With LDA (VWN), we obtain for PuPd2Si2 (I4/mmm, No. 139) (+2.4% isotropic strain within the (110) plane) a magnetization M of 0.00 Bohr magnetons per atom.
Calculations on C2H8FN4O4P (Cc, No. 9) (ε_[001] = -2.4%, uniaxial) with PET-OMat-S+D3(BJ) (machine-learned potential) yield an average volume per atom of 9.3 Å3/atom. Experiment gives unstrained C2H8FN4O4P (Cc) a volume of 9.40 Å³/atom (120 K, diffraction).
Calculations on lithium niobite (LiNbO2) (ε_[1-100] = -1.5%, uniaxial) with hybrid DFT (HSE06) yield an a of 2.860 Å, a lattice constant c of 10.43 Å, a D_calc of 5.870 g/cm³, a mean nearest-neighbour distance of 2.087 Å, a shortest Nb nearest-neighbour distance of 2.106 Å and a longest center-to-vertex distance in the Nb coordination polyhedron of 2.123 Å. In experiments on unstrained LiNbO2 (hexagonal, P63/mmc), a = 2.906, c = 10.447 Å (X-ray powder diffraction).
With DFT (r2SCAN), we obtain for cubic inverse perovskite Ca3GeO (+3% isotropic strain within the (001) plane) a reflectance at 589 nm of 35.75 %, a 589 nm refractive index of 3.331, an extinction coefficient k at 589 nm of 1.407, a 193 nm refractive index of 1.153 and an extinction coefficient k at 193 nm of 1.534.
With SevenNet-l3i5 (machine-learned potential), we obtain for Fe6Co2Pt3Ni (Amm2) an average volume per atom of 12.7 Å3/atom.
With DFT (PBEsol), we obtain for LaPt2Ni (P4/mmm, No. 123) an average DOS within approximately ±0.2 eV of the Fermi level of 0.775 states/eV per atom, a ⟨vF⟩ of 3.335 10⁵ m/s, a VRH shear modulus G of 58.18 GPa, an E_Hill of 155.1 GPa, an elastic stiffness c11 of 212.4 GPa and an elastic stiffness c12 of 120.1 GPa.
Calculations on GaAl5P5As (P3m1, No. 156) (-3.6% equibiaxial strain in (0001), other strain components zero) with sX-LDA yield a calculated band gap of 1.21 eV.
Calculations on AlB6N7 (R3, No. 146) with GFN1-xTB (tight binding) yield a lowest zone-center optical phonon frequency (negative if imaginary) of 160.4 cm-1.
Calculations on TiZnIn2 (P4/mmm, No. 123) with WC yield an average volume per atom of 18.3 Å3/atom.
Calculations on Mg8Cu5AuGe2 (C2/m, No. 12) (at p = 4 GPa) with DFT (PBEsol) yield an average DOS within approximately ±0.4 eV of the Fermi level of 0.275 states/eV per atom.
With MACE-MPA-0 (machine-learned potential), we obtain for Pb2YNbO6 (C2/m, No. 12) a VRH shear modulus G of 52.35 GPa, an E_Hill of 138.5 GPa, a Poisson's ratio (Voigt–Reuss–Hill average) of 0.323, a speed of sound (longitudinal, polycrystalline) of 5.090 km s⁻¹, a shear sound speed (polycrystalline) of 2.602 km s⁻¹ and a Debye temperature ΘD from the average sound velocity of 352.9 K.
Calculations on Ti2TaV3C4 (P-3m1, No. 164) (at p = 16 GPa) with DFT (r2SCAN) yield an average volume per atom of 10.8 Å3/atom.
With TM, we obtain for SrMnSeO6 (P312, No. 149) a magnetization M of 0.33 Bohr magnetons per atom.
Calculations on Zr5NbC5 (C2/m, No. 12) (ε_[001] = +1.5%, uniaxial) with PET-OMAD-S (machine-learned potential) yield an average volume per atom of 13.6 Å3/atom.
With DFT (PBEsol), we obtain for Ir2CoPdSi2 (P3m1, No. 156) (-3% isotropic strain within the (0001) plane) a calculated band gap of 0.00 eV.
Calculations on TiVRh (P2/c, No. 13) (+1.5% isotropic strain within the (001) plane) with DFT (r2SCAN) yield an a of 6.142 Å, a lattice parameter b of 6.291 Å, a lattice constant c of 9.562 Å, a D_calc of 7.663 g/cm³, a mean nearest-neighbour distance of 2.549 Å and a shortest V nearest-neighbour distance of 2.514 Å.